Simulation summary

| Crystal | Symmetry | System | Method | Calculated band gap E_g [eV] | expt. |
|---|---|---|---|---|---|
| Y4RuZn3 | P4/mmm, tetragonal | - | HSE06 | 0.0 | - |
| Ca2Al2Se5 | P-3m1, trigonal | - | HSE06+D3 | 1.7 | - |
| NbMo4Si | Amm2, orthorhombic | under uniaxial strain of +2% in the [001] direction | HSE06 | 0.0 | - |
| LaZn4Pd | F-43m | - | r2SCAN | 0.0 | - |
| Ge3Se2Te | P21/m | - | HSE12s | 0.6 | - |
| BaMg2Cu2 | I4/mmm, tetragonal | - | HSE12s | 0.0 | - |
| YSc3In2N6 | P3m1, trigonal | - | rev-vdW-DF2 | 0.5 | - |
| Al3NPAs | P3m1, trigonal | +2% [1-100] uniaxial strain, lateral dimensions fixed | r2SCAN+D4 | 0.0 | - |
| Nb3Au2 | I4/mmm, tetragonal | - | BLYP | 0.0 | - |
| Mg2CdTeSe2 | P21 | - | HSE06 | 2.8 | - |
| TaSi2C3 | Imm2, orthorhombic | - | rSCAN | 0.0 | - |
| LaBr2I | R-3m, rhombohedral | - | HSE06+D3(BJ) | 3.3 | - |
| SrLa2Se2F4 | I4/mmm | - | DD-RSH-CAM | 2.9 | - |
| TaNb2Mo3 | Cmmm, orthorhombic | - | HSE06 | 0.0 | - |
| Zr2RhP | Amm2, orthorhombic | same cell size and shape as Zr2NiP | AM05 | 0.0 | - |
| chalcopyrite CuAlSe2 | I-42d | - | LAK | 1.9 | band gap = 2.71 eV (chalcopyrite) |
| ordered Cd1.5Hg0.5BeTe3 | P3m1, trigonal | - | r2SCAN+rVV10 | 0.9 | - |
| cubic SrF2 | Fm-3m, cubic | initial structure: fluorite | r2SCANh | 8.6 | - |
| 4H-Ge | P63/mmc | +2.4% biaxial strain in the (11-20) plane | PBEsol | 0.0 | - |
| ordered Sc0.25In0.25Al0.5N | R-3m, rhombohedral | - | AM05 | 1.5 | - |
| LiO8 | C2, monoclinic | biaxial ε_∥ = -1.6%, (001) plane | HSEsol | 0.0 | - |
| Zr3RhCu2Al3 | P-62m | - | HSE06 | 0.0 | - |
| ZnO2 | Pa-3, cubic | biaxial ε_∥ = -4.5%, (001) plane | DD-r2SCANH | 5.7 | ZnO2 (Pa-3): band gap = 4.5 eV (nanostructure, optical measurement) |
| BaMgGa | P4/nmm, tetragonal | same cell size and shape as BaMgSi | AM05 | 0.0 | - |
| ordered Ga0.5Al0.5N | R3m, rhombohedral | at 2 GPa | DD-r2SCANH | 4.7 | - |
| α-V2O5 | Pmmn | -1.5% biaxial strain in the (100) plane | r2SCANh | 3.0 | unstrained V2O5 (Pmmn): band gap = 2.17 eV |
| CdSiN2 | I-42d, tetragonal | at 4 GPa | r2SCAN | 2.3 | - |
| In2TeS4 | C2/m | - | RS-DDH | 1.8 | - |
| BiAsSe3 | R3m, rhombohedral | at 3 GPa | sX-LDA | 0.4 | - |
| GaAsO3 | R3m, rhombohedral | - | HSE06 | 4.4 | - |
| ordered TiP0.25Sb0.75 | Cmmm, orthorhombic | - | PBEsol+SOC | 0.0 | - |
| Sc2Pd3Pt | R-3m, rhombohedral | same cell size and shape as Sc2Co3Pt | LAK | 0.0 | - |